r2SCAN gives BaHgO2 (P63/mmc) a mass per unit volume of 6.66 g/cm^3, a formation energy with respect to competing phases of 37 meV atom⁻¹ and a crystal binding energy relative to isolated atoms of 3.79 eV per atom.

r2SCAN predicts that cubic scandium nitride has a bulk elastic modulus of 213 GPa. In the lab, it shows a bulk modulus of 221 GPa (powder, synchrotron XRD in a diamond anvil cell to 53.9 GPa).

r²SCANh predicts that Ra2AcTaO6 (Fm-3m, cubic) has an atomic volume of 17.4 Å^3/atom.

r2SCAN gives GdPdAuIn (F-43m) a mass per unit volume of 11.65 g/cm^3, a crystal binding energy relative to isolated atoms of 4.24 eV per atom and a D(EF) of 0.52 per eV per atom.

HSEsol predicts that K2MgHgAs2 (Ibam) has a calculated band gap of 0.89 eV.

r2SCAN predicts that GdPdBi (F-43m) has a formation energy from the elements of -1.02 eV per atom.

r2SCAN gives PtGa2MoO6 (Cmmm) a largest atom-resolved magnetic moment of 0.97 μ_B, a saturation magnetization of 0.00 T, a modulus of the electron spin polarization P(EF) of 0.0 % and an energy of the lowest non-ferromagnetic order relative to the ferromagnetic state of -125.7 meV per magnetic atom.

HSE06 predicts that elpasolite K2NaScF6 has a formation energy from the elements of -3.45 eV per atom.